DFT results

formula, space group, method, mean atomic volume [Å3/atom], lab value
Tb₅Ga₂Bi₂, Cmce, DFT (PBEsol), 26.8, -
CaLa₂Bi₂, P4/mbm, r2SCAN meta-GGA, 34.3, -
ordered YMg₀.₅Zn₁.₅, P-3m1, r2SCAN meta-GGA, 20.8, -
zinc blende beryllium polonide, -, r2SCAN meta-GGA, 25.6, -
Ni₈Ge₂B₃, Pmmn, r2SCAN+rVV10, 9.8, volume = 10.26 Å³/atom (diffraction)
lithium arsenide, P6₃/mmc, HSE06+D3, 14.3, volume = 16.27 Å³/atom (diffraction)
Li2CdSnS4, I-4, r2SCAN meta-GGA, 22.9, "Li2CdSnS4 (Pmn21): volume = 22.48 Å³/atom (296 K, diffraction)"
Bi₃Se₄, R-3m, r2SCAN+rVV10, 29.1, volume = 29.67 Å³/atom (diffraction)